DFT results

DFT-HSE06 gives KScTe4 (P4/nbm) a calculated band gap of 0.4 eV. r2SCAN+U predicts that Na2FeO3 (No. 36) has a calculated band gap of 0.6 eV. DFT-r2SCAN predicts that NaNi2O4 (P21/m) has a calculated band gap of 0.3 eV. DFT-HSE06 predicts that zirconium phosphite (No. 147) has a calculated band gap of 6.2 eV. r2SCAN0 gives Rb2NaTmCl6 (Fm-3m) (remark: 4f levels left out) a calculated band gap of 7.6 eV. DFT-HSE06 predicts that Tl3BiTe3 (No. 160) has a calculated band gap of 0.8 eV. DFT-HSE06 predicts that PbZnF4 (No. 88) has a calculated band gap of 5.8 eV. DFT-r2SCAN predicts that sodium metaphosphate (No. 14) has a calculated band gap of 6.2 eV. Experiment gives Cd(OH)2 (P-3m1) a band gap of 4.45 eV (nanostructure, 40 nm, optical absorption). DFT-HSE06 gives cadmium hydroxide (No. 33) a calculated band gap of 3.4 eV. r2SCANh predicts that ZnBe2MoN4 (No. 82) has a calculated band gap of 3.2 eV. DFT-r2SCAN predicts that ScReOs (No. 63) has a calculated band gap of 0.0 eV. In experiments on Y2C3 (I-43d), the band gap is 0 eV (Pu2C3 type, a metal, no gap). DFT-r2SCAN predicts that Y2C3 (I-43d) has a calculated band gap of 0.0 eV. DFT-PBEsol predicts that FeV2S4 (C2/m) has a calculated band gap of 0.0 eV. DFT-HSE06 gives CaLu3ON3 (No. 123) a calculated band gap of 1.2 eV. r2SCAN+U gives Ca3Fe2O6 (No. 139) a calculated band gap of 2.5 eV. DFT-r2SCAN predicts that VRe3Ni2 (No. 6) (no spin) has a calculated band gap of 0.0 eV. Measurements on LaWN3 (R3c) find a band gap of 1.2 eV (powder). DFT-r2SCAN predicts that lanthanum tungsten nitride (No. 62) has a calculated band gap of 0.0 eV. r2SCAN+rVV10 predicts that Sn2C8(P2O7) (No. 148) has a calculated band gap of 0.0 eV. GW (G0W0 from HSE06) predicts that KAuH3 (I4/mmm) (start: HSE06) has a calculated band gap of 3.2 eV. DFT-r2SCAN gives Ba3OsN3 (No. 176) a calculated band gap of 0.4 eV. Measurements on BaO (Fm-3m) find a band gap of 4.2 eV (single crystal). r2SCANh gives barium oxide (No. 63) a calculated band gap of 3.7 eV. r2SCAN+rVV10 predicts that NiSeS (Pc) has a calculated band gap of 0.0 eV. When Dy2O3 (Ia-3) is measured, the band gap is 4.9 eV (optical edge). DFT-HSE06 gives dysprosium oxide (No. 148) (remark: 4f levels left out) a calculated band gap of 5.7 eV. HSEsol gives Rb2LiAs7 (Cm) a calculated band gap of 2.4 eV. Measurements on YCuOSe (P4/nmm) find a band gap of 2.58 eV (tetragonal layered LaCuOS-type, powder, diffuse reflectance). DFT-HSE06 predicts that YCuOSe (P4/nmm) has a calculated band gap of 2.4 eV. DFT-HSE06 predicts that Cs2Pt3S4 (No. 69) has a calculated band gap of 2.6 eV. DFT-HSE06 predicts that RbBiCdTe3 (No. 63) has a calculated band gap of 1.3 eV. Experiment gives Fe3Se4 (C2/m) a band gap of 0 eV (metallic, no gap). DFT-HSE06 predicts that triiron tetraselenide (No. 111) has a calculated band gap of 1.6 eV. In experiments on TiO2 (Pbca), the band gap is 3.0 eV (brookite). DFT-r2SCAN gives brookite titanium dioxide a calculated band gap of 2.7 eV. DD-r2SCANH with spin-orbit coupling predicts that calcium zirconium borate (No. 176) has a calculated band gap of 8.0 eV. DFT-HSE06 predicts that AuNbI6 (No. 9) has a calculated band gap of 1.1 eV. DFT-HSE06 gives BiBS3 (No. 173) a calculated band gap of 2.2 eV.